Computed values

crystal  space group  system  method  average volume per atom [A^3/atom]  experiment
VGaF$_{3}$  #221  -  HSE06  14  -
AgSbSn$_{2}$  #123  -  BLYP  28  -
NbNi$_{6}$Ge  #187  -  LDA  11  -
CsNdS$_{2}$  #194  (0001) in-plane biaxial strain of +3%  r2SCAN  32  -
Ta$_{2}$Al$_{3}$Pb  #69  -  PET-MAD-S 1.6 (machine-learned potential)  22  -
AuCdGaTe$_{3}$  #1  -  r2SCAN  32  -
LaPt2Al  R-3m  -  PET-OMAD-S (machine-learned potential)  21  -
PbTe  #194  -  r2SCAN  35  PbTe (Fm-3m): volume = 33.73 Å³/atom (diffraction)